Simulation summary

ZnHgCdMgS₄ in Pm, No. 6
functional: r2SCAN
remark: without LO-TO splitting
highest optical phonon frequency at Γ: 352 cm^-1

In2Ga2Se3Te in Cm, +2% biaxial strain in the (100) plane
functional: HSE06+D3(BJ)
calculated smallest direct gap: 0.766 eV
energy relative to the unstrained structure: 6.554 meV atom⁻¹
average in-plane normal stress (+ tensile, − compressive): 1.881 GPa

Lu₂N (lutetium nitride) in R3̄m, No. 166
functional: r2SCAN+D3(BJ)
lowest zone-center optical phonon frequency (negative if imaginary): 32.85 cm^-1

TiZrGeSi₃ in C2, No. 5
functional: PBEsol+DMFT
largest lasting magnetic moment of any d shell in the paramagnetic regime: 0.056 Bohr magnetons
largest instantaneous d-shell magnetic moment: 1.620 Bohr magnetons
mass enhancement m*/m: 1.060

Ti-V-Rh compound Ti₂VRh₉ in P3̄m1, No. 164
functional: HSE06
atomic volume: 13.6 Å³/atom

Zn₃BeS₂Se₂ in Cmm2, No. 35, biaxial ε_∥ = -1%, (001) plane
functional: PET-OMat-S (machine-learned potential)
atomic volume: 20.1 Å³/atom

TiIrAgAl6 in P4mm, on the lattice of TiIrCuAl6
functional: HSE06
calculated energy gap: 0.00 eV

Ta₃As (tantalum arsenide) in Pm3̄n, No. 223
functional: revTPSS
density of states N(E) averaged over approximately E_F ± 0.2 eV: 0.429 states/eV per atom

Pt-Ag-Cu compound PtAg₂Cu₄ in I4/mmm, No. 139
functional: rVV10
ΔH_f: 0.10 eV per atom

Sr6Se3TeS2 in C2/m
functional: mBJ
calculated energy gap: 3.02 eV

Hg₂Zn₃CdS₅Se in Cm, No. 8
functional: HSE06
lowest zone-center optical phonon frequency (negative if imaginary): 22.60 cm^-1

cubic strontium fluoride in Fm3̄m, No. 225
functional: revM06
calculated energy gap: 10.66 eV

HfPd in Cmcm
functional: r2SCAN
ΔH_f: -0.69 eV per atom
expt.: formation enthalpy = -134.8 kJ/mol (high-temperature mixing calorimetry at 1400 K)

Ca-Zr-Ir compound CaZr₂Ir₂ in I4/mmm, No. 139, (001)-plane biaxial strain: +3%, cell clamped out of plane
functional: PET-OMAD-S (machine-learned potential)
energy relative to the unstrained structure: 30.27 meV atom⁻¹
average in-plane normal stress (+ tensile, − compressive): 7.055 GPa

Mn₂Mg₂SeTe₃ in P4̄m2, No. 115
functional: r2SCAN
remark: not the ground state
atomic volume: 31.2 Å³/atom

LiNbO3-type zinc metagermanate, uniaxial strain ε = -2% along [112̄0]
functional: PBEsol
atomic volume: 9.5 Å³/atom